DFT results

| Formula | Symmetry | System | Theory | Remark | Result | measured |
|---|---|---|---|---|---|---|
| tetragonal Mg$_2$LaPtGa | I4mm | - | rVV10 | - | volume 22.7 Å³/atom | - |
| WRuAl2 | Ama2 | on the lattice of WRuIr2 | r2SCAN+D3(BJ)-ATM | doubtful | density of states within about 0.2 eV of the Fermi level 0.542 states/eV per atom | - |
| rhombohedral BaTiF$_6$ | R$\bar{3}$m | -1.2% uniaxial deformation along [11$\bar{2}$0] | HSE06 | - | calculated band gap 6.71 eV | - |
| NaCl-type InAs | - | - | LDA | - | volume 22.0 Å³/atom | InAs (F-43m): volume 27.79 Å³/atom (diffraction) |
| EuSb2O4I | No. 123 | - | GGA-PBEsol | - | density of states within about 0.2 eV of the Fermi level 0.781 states/eV per atom; spin polarisation near the Fermi level 90.40 %; largest spin moment on one atom 6.125 μB | - |
| tetragonal Y$_3$Sc$_2$Ga$_2$N$_7$ | I4/mmm | same cell size and shape as Y$_3$Sc$_2$In$_2$N$_7$ | HSE12s | - | calculated band gap 1.36 eV | - |
| hexagonal ordered Mg$_{0.75}$Zn$_{0.25}$O | P$\bar{6}$m2 | - | r²SCAN | - | mean lattice thermal conductivity at 300 K 31.15 W/(m K); lattice thermal conductivity across the c axis at 300 K 27.21 W/(m K); lattice thermal conductivity along the c axis at 300 K 39.02 W/(m K); mean lattice thermal conductivity at 300 K with a single isotope of each element 32.45 W/(m K) | - |
| Ti2V3C4 | C2/m | at 8 GPa | HSE06 | - | calculated band gap 0.00 eV | - |
| tetragonal Ba$_2$CaAu | P4/mmm | - | GGA-PBEsol | - | calculated band gap 0.00 eV | - |
| ZnNiCu | Imma | - | PET-OMat-S (machine-learned potential) | - | bulk modulus 128 GPa | - |
| cubic CdPtSn | F$\bar{4}$3m | - | GGA-PBEsol | - | bulk modulus 109 GPa | - |
| rhombohedral EuOH | R$\bar{3}$m | -4.5% biaxial strain in (0001), no Poisson relaxation | r²SCAN | without LO-TO splitting | highest zone-center phonon frequency 1070 cm-1 | - |